Computed values

rhombohedral zinc silicon nitride (ZnSiN2) (R3m), +1.6% biaxial strain in the (0001) plane by LDA → calculated band gap 0.7 eV
orthorhombic LiCuS2 (Pnnm) by GGA-PBEsol → calculated band gap 0.3 eV
cubic zinc oxide (ZnO) (F-43m) by PBE+D3(BJ) → calculated band gap 0.6 eV; vs experiment: band gap 3.27 eV (zinc blende)
aluminum arsenide (AlAs), -1% uniaxial strain along [111] by GW (G0W0@PBE) → calculated band gap 2.0 eV; vs experiment: unstrained AlAs (zincblende, F-43m): band gap 2.15 eV (300 K, indirect)
Hf2N2O (Cmc21) by r²SCAN → calculated band gap 3.7 eV
monoclinic FeZnAsCl (Cm), -2.4% biaxial strain in the (001) plane by PBE+D3(BJ) → calculated band gap 0.0 eV
orthorhombic CsTlIF2 (Imm2) by HSE06@PBE → calculated band gap 2.8 eV
PbHgTe2 (R-3m), at 1 GPa by HSE → calculated band gap 0.0 eV
InSbS3, freestanding sheet by HSE06@PBE → calculated band gap 2.1 eV
Sn2ZrTiO4S2 (I4mm) by LDA → calculated band gap 0.4 eV
tetragonal perovskite potassium niobate, -2.25% uniaxial strain along [110] by r²SCAN+D3(BJ)-ATM → calculated band gap 2.0 eV
cubic ordered In0.75Al0.25P (P-43m) by GGA-PBE → calculated band gap 1.2 eV; vs experiment: In0.75Al0.25P (alloy, P63mc): band gap 2.05 eV (nanostructure, 300 K, cathodoluminescence)
Ga2TeS (P4/mmm), at 1 GPa by GGA-PBEsol → calculated band gap 0.0 eV
rhombohedral TiNbC2 (R-3m), +1.8% shear strain between [1-100] and [11-20] by GGA-PBEsol → calculated band gap 0.0 eV
tetragonal LiSbO2 (P4mm), -0.8% uniaxial strain along [110] by HSE06@PBE (remark: doubtful: the step to a band edge, which was taken from another method's bands, may not hold here) → calculated band gap 2.0 eV
TiVSe2Te2, freestanding sheet, -2% biaxial strain in its plane by LDA → calculated band gap 0.0 eV